Calculated properties

With HSE, we obtain for Be4ON2 [R3m] a computed bandgap of 5.8 eV.
Calculations on Co₂La₄LiNaO₁₂ [P2₁/c] with r²SCAN yield a formation energy per atom of -2.5 eV per atom.
With r²SCAN, we obtain for Ta₂PbS₄ [Pmc2₁] a rigidity modulus of 41 GPa and a Young's modulus E of 104 GPa.
Calculations on Cu₃LiSiTe₄ [Pnma] with r²SCAN yield a rigidity modulus of 20.8 GPa and a Young's modulus E of 54.7 GPa.
Calculations on Ba₂PI [R3̄m] with HSE yield a volume per atom of 41 Å³ per atom.
Calculations on Al₃GaCs₆As₂Se₆ [P2₁] with r2SCAN+rVV10 yield a magnetic moment per atom of 0.0 μB/atom.
Calculations on UTh₂La₂O₁₀ [R3̄m] with HSE yield a computed bandgap of 2.8 eV.
Calculations on Re₂Mo₃Ba₃Rb₂O₂₀ [I4₁/a] with r²SCAN yield a formation energy per atom of -2.5 eV per atom.
With r²SCAN, we obtain for the (011̄2) face of Zr₂KN₂Se₂ [R3̄m] a surface formation energy of 0.4 J/m^2.
Calculations on TaSn₂Ba₃KO₁₀ [I4mm] with r²SCAN yield an elongation ratio of the Wulff shape of 1, a dominant facet family's share of the equilibrium crystal shape (ECS) area of 59 % and a ΔEf (5 nm particle) of -2.575 eV per atom.
With r2SCAN+rVV10, we obtain for Bi₃₁GdO₁₆Se₃₁S [P4mm] a computed bandgap of 1.0 eV.
Calculations on Sr₃Na₁₂Rb₂Te₁₀ [R3̄m] with vdW-DF-cx yield a ρ of 3.48 g/cm^3 and a decomposition energy (negative if stable) of 99 meV/atom.
Calculations on K₅As₄ [C2/m] with GGA-PBEsol yield a volume per atom of 32 Å³ per atom.
With DD-r2SCANH with spin-orbit coupling, we obtain for CdZn3S4 [I-42m] a computed bandgap of 3.5 eV. As measured, Cd0.25Zn0.75S (alloy, P63mc) has a band gap of 3.2 eV (film, optical absorption).
With HSE, we obtain for Sr₂Si₃O₈ [P2₁/c] a formation energy per atom of -3.0 eV per atom.
With r2SCAN+rVV10, we obtain for InCs₂BTe₅ [Cc] a magnetic moment per atom of 0.0 μB/atom.
Calculations on the (201) face of HgNa₄Te₂ [P4/mmm] with r²SCAN yield a surface formation energy of 0.2 J/m^2.
Calculations on zinc oxide (ZnO) [I4̄3m] with HSE yield a computed smallest direct band-gap energy Eg,dir of 2.98 eV, a ρ of 4.52 g/cm^3 and a decomposition energy (negative if stable) of 119 meV/atom. Experimentally, ZnO (P63mc) has a band gap of 3.3 eV (298 K). Experimentally, ZnO (zincite, P63mc) has a density of 5.6 g/cm³ (synthetic).
Calculations on the (001) face of AlAuF₈ [P1̄] (against: GaN) with HSE06, as a correction to r2SCAN+rVV10 yield an IP (HSE06) of 11.31 eV and an electron affinity (EA) from the HSE06 hybrid functional of 7.73 eV.
Calculations on CuAlO₃H₂ [P2₁] with HSE yield a computed bandgap of 3.4 eV.
With HSE, we obtain for B20 MnSi [P213] a computed bandgap of 0.0 eV. Experiment gives it a band gap of 0 eV (a metal, no gap).
With RPA, on RPBE's structures, we obtain for the (101) surface of PtCd [P4/mmm] (sites: 1) an E_ads(H) from the RPA of -0.49 eV, an E_ads(S) from the RPA of -1.15 eV and an E_ads(H) − E_ads(S) (RPA) of 0.66 eV.
With r²SCAN, we obtain for UHfC2 [R-3m] a largest atom-resolved magnetic moment of 0.82 μB, a magnetic polarization J of 0.00 T, a modulus of the electron spin polarization P(EF) of 0.00 % and an energetic preference for ferromagnetism over the lowest-lying alternative ordering of -17 meV per magnetic atom.
With r²SCAN, we obtain for Ruddlesden-Popper Sr3Fe2O6 [I4/mmm] a largest atom-resolved magnetic moment of 3.57 μB, a magnetic polarization J of 0.00 T and an energetic preference for ferromagnetism over the lowest-lying alternative ordering of -265 meV per magnetic atom.